DFT results

Q: What does HSE03 give for BiRh$_4$Mn$_4$Sb$_3$ in P-43m?
A: The magnetization M is 1.34 Bohr magnetons per atom.

Q: What does LDA+SOC give for SnNiO$_2$ in P6$_3$/mmc (remark: not the ground state)?
A: The magnetization M is 0.34 Bohr magnetons per atom.

Task: estimate the r2SCAN+rVV10 result for PbMn$_3$ in Fm-3m (remark: not the ground state).
Answer: magnetization M 2.91 Bohr magnetons per atom

Q: What does r2SCAN+rVV10 give for CrCo2Ni2 in C2/m?
A: The magnetization M is 1.31 Bohr magnetons per atom.

Task: estimate the HSE06 hybrid DFT result for Heusler AlCo$_2$Nb in Fm-3m (strained +4.5% in shear between [001] and [110]).
Answer: magnetization M 0.52 Bohr magnetons per atom
In experiments on unstrained AlCo2Nb (Fm-3m), the saturation moment per atom is 0.3375 μB.

Q: What does r2SCAN meta-GGA give for GaMn$_2$Ta in P4/mmm?
A: The magnetization M is 0.79 Bohr magnetons per atom.

Task: estimate the HSE06 hybrid DFT result for CoPdNi2 in R3m (+2.4% biaxial strain in the (0001) plane, other dimensions held).
Answer: magnetization M 1.01 Bohr magnetons per atom

Task: estimate the PBEsol+SOC result for CaInVF6 in P312.
Answer: magnetization M 0.22 Bohr magnetons per atom

Task: estimate the PBEsol+SOC result for FeCo$_2$ in C2/c.
Answer: magnetization M 1.85 Bohr magnetons per atom

Task: estimate the WC result for CdAlZn$_4$Ti$_6$ in C2/m (remark: doubtful).
Answer: magnetization M 0.12 Bohr magnetons per atom

Task: estimate the rVV10 result for VZr2Se5S in Cm.
Answer: magnetization M 0.12 Bohr magnetons per atom

Q: What does HISS give for CuIn$_2$O$_4$ in P4/ncc (lattice parameters set to Bi$_2$CuO$_4$ values)?
A: The magnetization M is 0.14 Bohr magnetons per atom.

Q: What does DFT (PBEsol) give for AuNi$_4$ in C2/m (remark: doubtful: it relaxed to a cell whose proportions differ from the given one's by over 8%)?
A: The magnetization M is 0.49 Bohr magnetons per atom.

Task: estimate the r2SCAN meta-GGA result for L21 FeCo$_2$Si (uniaxial strain ∥ [001]: -3.6%).
Answer: magnetization M 1.49 Bohr magnetons per atom
Experimentally, unstrained FeCo2Si (L2_1 Heusler, Fm-3m) has a saturation moment per atom of 1.492 μB (5 K, SQUID magnetometry).

Q: What does PBEsol+SOC give for NiPdBr$_6$ in R-3 (remark: not the ground state)?
A: The magnetization M is 0.23 Bohr magnetons per atom.

Task: estimate the HISS result for Na2CoSnO4 in P2/m.
Answer: magnetization M 0.38 Bohr magnetons per atom

Task: estimate the HSE12 result for MnIr2Ga in Fm-3m.
Answer: magnetization M 1.10 Bohr magnetons per atom

Q: What does PBEsol+SOC give for Ag$_3$Ti in P6$_3$/mmc (-2% (0001) biaxial strain)?
A: The magnetization M is 0.22 Bohr magnetons per atom.

Q: What does r2SCAN meta-GGA give for PdNiPt$_8$ in P4/m (remark: doubtful: the run may have ended in a false, metastable or unconverged electronic or spin state)?
A: The magnetization M is 0.30 Bohr magnetons per atom.

Q: What does HSE06 hybrid DFT give for Mn$_2$CaP$_2$ in P-3m1 (uniaxial [0001] strain of +1.5%, laterally clamped)?
A: The magnetization M is 2.00 Bohr magnetons per atom.

Task: estimate the DFT-LDA result for Al$_4$FeMn$_3$ in P4/mmm (+3% (110) biaxial strain).
Answer: magnetization M 0.75 Bohr magnetons per atom

Task: estimate the TASK result for trigonal VMoSSe3 in No. 156.
Answer: magnetization M 0.17 Bohr magnetons per atom

Q: What does PBEsol+SOC give for AgCd$_2$Fe in P4/mmm (+3% (001) biaxial strain)?
A: The magnetization M is 0.62 Bohr magnetons per atom.

Task: estimate the vdW-DF-cx result for HgCrF6 in R-3.
Answer: magnetization M 0.25 Bohr magnetons per atom

Q: What does optB86b-vdW give for AgFeO$_4$ in I-4?
A: The magnetization M is 0.16 Bohr magnetons per atom.

Q: What does WC give for Co$_4$NiTi in F-43m (remark: doubtful)?
A: The magnetization M is 0.90 Bohr magnetons per atom.

Task: estimate the HISS result for ErCsTe$_2$ in R-3m (remark: not the ground state).
Answer: magnetization M 0.75 Bohr magnetons per atom

Task: estimate the r2SCAN+rVV10 result for FeAs$_2$O in Pmc2$_1$.
Answer: magnetization M 0.00 Bohr magnetons per atom

Task: estimate the HSEsol result for Ni$_2$Pt$_7$ in P-31m (at 5 GPa).
Answer: magnetization M 0.48 Bohr magnetons per atom

Task: estimate the HSE06 hybrid DFT result for RuPdF$_6$ in R-3 (-0.5% (0001) biaxial strain).
Answer: magnetization M 0.50 Bohr magnetons per atom

Q: What does DFT (PBEsol) give for CrRbSe$_2$ in R3m?
A: The magnetization M is 0.75 Bohr magnetons per atom.

Q: What does r2SCAN+SOC give for AlAg$_2$YGd$_2$ in I4mm?
A: The magnetization M is 2.44 Bohr magnetons per atom.